With DFT (LDA), we obtain for MoPtTe$_{4}$ in P$\bar{6}$m2, #187 (remark: without LO-TO splitting) a highest Γ-point phonon frequency of 270 1/cm.
With SevenNet-0 (machine-learned potential), we obtain for K2NiF4-type Sr$_{2}$SnO$_{4}$ in I4/mmm, #139 (+2.4% biaxial strain in the (100) plane, other dimensions held) (remark: without LO-TO splitting) a highest Γ-point phonon frequency of 636 1/cm.
With PET-MAD-S 1.6 (machine-learned potential), we obtain for Cs$_{3}$Tl$_{2}$Cl$_{5}$ in P4/mmm, #123 (remark: without LO-TO splitting) a highest Γ-point phonon frequency of 168 1/cm.
Calculations on NiSi2 in Fm-3m with DFT (LDA) (remark: without LO-TO splitting) yield a highest Γ-point phonon frequency of 335 1/cm.
Calculations on InLiO in P4/mmm, #123 (+0.5% biaxial strain in the (001) plane) with DFT (r2SCAN) (remark: without LO-TO splitting) yield a highest Γ-point phonon frequency of 379 1/cm.
With PET-OMat-S (machine-learned potential), we obtain for SrMnAsBi in I4/mmm (remark: without LO-TO splitting) a highest Γ-point phonon frequency of 195 1/cm.
Calculations on ordered W$_{0.5}$Mo$_{0.5}$Te$_{2}$ in P$\bar{6}$m2, #187 with rVV10 (remark: without LO-TO splitting) yield a highest Γ-point phonon frequency of 271 1/cm.
Calculations on GePbCSn in R3m, #160 with DFT (LDA) (remark: without LO-TO splitting) yield a highest Γ-point phonon frequency of 543 1/cm.
With DFT-PBE, we obtain for zincblende ZnS (-1% biaxial strain in the (001) plane) (remark: without LO-TO splitting) a highest Γ-point phonon frequency of 280 1/cm. In experiments on unstrained ZnS (F-43m), the highest zone-centre phonon is 277 cm⁻¹ (Raman scattering at room temperature).
Calculations on SnSi3C4 in P-43m with GFN1-xTB (tight binding) (remark: without LO-TO splitting) yield a highest Γ-point phonon frequency of 727 1/cm.
With MACE-MPA-0 (machine-learned potential), we obtain for NiAgCu$_{4}$ in R$\bar{3}$m, #166 (remark: without LO-TO splitting) a highest Γ-point phonon frequency of 251 1/cm.
With DFT-PBEsol, we obtain for ordered AlP$_{0.75}$As$_{0.25}$ in Amm2, #38 (remark: without LO-TO splitting) a highest Γ-point phonon frequency of 426 1/cm.
Calculations on ordered Ba$_{0.5}$Sr$_{0.5}$ZrO$_{3}$ in Pmm2, #25 with DFT-PBEsol (remark: without LO-TO splitting) yield a highest Γ-point phonon frequency of 752 1/cm.
With SevenNet-l3i5 (machine-learned potential), we obtain for KTlCl$_{2}$ in P$\bar{3}$m1, #164 (remark: without LO-TO splitting) a highest Γ-point phonon frequency of 146 1/cm.
Calculations on Ta$_{3}$W$_{2}$Pt$_{5}$ in P4/mmm, #123 with MACE-MPA-0 (machine-learned potential) (remark: without LO-TO splitting) yield a highest Γ-point phonon frequency of 160 1/cm.
With MACE-MPA-0 (machine-learned potential), we obtain for D022 MoAl$_{3}$ (remark: without LO-TO splitting) a highest Γ-point phonon frequency of 325 1/cm.
Calculations on ordered AlAs$_{0.5}$P$_{0.5}$ in R3m, #160 with PBEsol+D3(BJ) (remark: without LO-TO splitting) yield a highest Γ-point phonon frequency of 436 1/cm.
Calculations on Ta6ZrC7 in Immm with PET-OMAD-S (machine-learned potential) (remark: without LO-TO splitting) yield a highest Γ-point phonon frequency of 670 1/cm.
Calculations on Se in P3$_{1}$21, #152 with PBE+D3 (remark: without LO-TO splitting) yield a highest Γ-point phonon frequency of 207 1/cm. Measurements on it find a highest zone-centre phonon of 237 cm⁻¹ (trigonal selenium, single crystal, A1, Raman).
Calculations on SiO2 in Imma with Tersoff (force field) (remark: without LO-TO splitting) yield a highest Γ-point phonon frequency of 1240 1/cm. In the lab, SiO2 (P42/mnm) shows a highest zone-centre phonon of 966.2 cm⁻¹ (Raman).
Calculations on ordered GaP$_{0.5}$Sb$_{0.5}$ in P$\bar{4}$m2, #115 (+0.5% biaxial strain in the (001) plane) with PET-MAD-S 1.6 (machine-learned potential) (remark: without LO-TO splitting) yield a highest Γ-point phonon frequency of 322 1/cm.
With DFT-PBEsol, we obtain for LaH$_{2}$Cl in P6/mmm, #191 (remark: without LO-TO splitting) a highest Γ-point phonon frequency of 1153 1/cm.
Calculations on HfZr$_{2}$SiO$_{8}$ in P$\bar{4}$m2, #115 with PET-OMat-S (machine-learned potential) (remark: without LO-TO splitting) yield a highest Γ-point phonon frequency of 710 1/cm.
With revPBE, we obtain for Ir2ZnB2 in I4/mmm (-3.6% biaxial strain in the (001) plane) (remark: without LO-TO splitting) a highest Γ-point phonon frequency of 731 1/cm.